Simulation summary

Formula	Symmetry	Case	Method	Remark	Result	experiment
Hf4ZrN4	I4/m	neutral point defect V_N, 36-atom cell, chemical potentials of the pure elements	MACE-MPA-0 (machine-learned potential)	-	formation energy E_f 3.68 eV	-
NaBa3NbO6	R-3c	neutral point defect V_Nb, calculated in a cell of 44 atoms	DD-RSH-CAM	doubtful	computed widest DOS gap near the Fermi level E_F 2.293 eV	-
Sr2Ir3AgSn4	P-4m2	-	hybrid DFT (HSE06)	-	density of states within about 0.4 eV of the Fermi energy 0.501 states/eV per atom	-
Cs2GeF2Br2Cl2	Fmmm	-	PET-MAD-S 1.6 (machine-learned potential)	-	max. Γ phonon freq. (computed cell) 573.9 cm-1	-
Pt3Cu2	R-3m	-	hybrid DFT (HSE06)	-	density of states within about 0.2 eV of the Fermi energy 0.491 states/eV per atom	-
Cs2Ge3Te5	C2/m	(010) slab, film thickness 4.3 Å	DFT-PBEsol	-	surface energy γ 0.20 J m-2	-
Hf2Pt3Ni3	P63/mmc	neutral point defect V_Pt, calculated in a cell of 48 atoms	r2SCAN+rVV10	-	density of states within about 0.4 eV of the Fermi energy 0.215 states/eV per atom	-
La6SbBi5	C2/m	(010) slab, film thickness 20.8 Å	DFT (r2SCAN)	-	computed VBM–CBM gap 0.00 eV	-
ordered AlSCl0.5Br0.5	Cm	point defect Se_S (site 2 of 2), on 1 of 12 sublattice sites	rVV10	-	substitutional energy 0.64 eV	-
Na4MgSi2Se6	C2	neutral point defect Se_Na (site 1 of 4), calculated in a cell of 26 atoms	DD-r2SCANH	doubtful	computed widest DOS gap near the Fermi level E_F 1.516 eV	undoped Na4MgSi2Se6 (C2): band gap 2.85 eV (UV-vis-NIR diffuse reflectance)
WAl3	Pmm2	neutral point defect W_Al (site 2 of 3), in the tungsten-rich limit, using a cell of 32 atoms	DFT (r2SCAN)	-	formation energy E_f 0.46 eV	-
SrCa2Zn2Ga2	R-3m	(11-20) slab, film thickness 9.0 Å	DFT-PBEsol	-	density of states within about 0.2 eV of the Fermi energy 0.492 states/eV per atom	-
Sc8BiSbSe6	Cmmm	-	PET-OMat-S (machine-learned potential)	-	bulk elastic modulus 73 GPa	-
Ba2AgCu	Pmc21	-	hybrid DFT (HSE06)	-	density of states within about 0.4 eV of the Fermi energy 0.584 states/eV per atom	-
Y2CoNi3Ga4	P-4m2	neutral Ga vacancy (site 1 of 3), 30-atom cell, from the pure elements	BEEF-vdW	doubtful: it includes the strain energy of another functional's geometry	formation energy E_f 1.00 eV	-
cesium calcium iodide	R-3c	neutral point defect V_I, 30-atom cell, chemical potentials of the pure elements	r2SCAN+rVV10	doubtful: it includes the strain energy of another functional's geometry	formation energy E_f 4.15 eV	-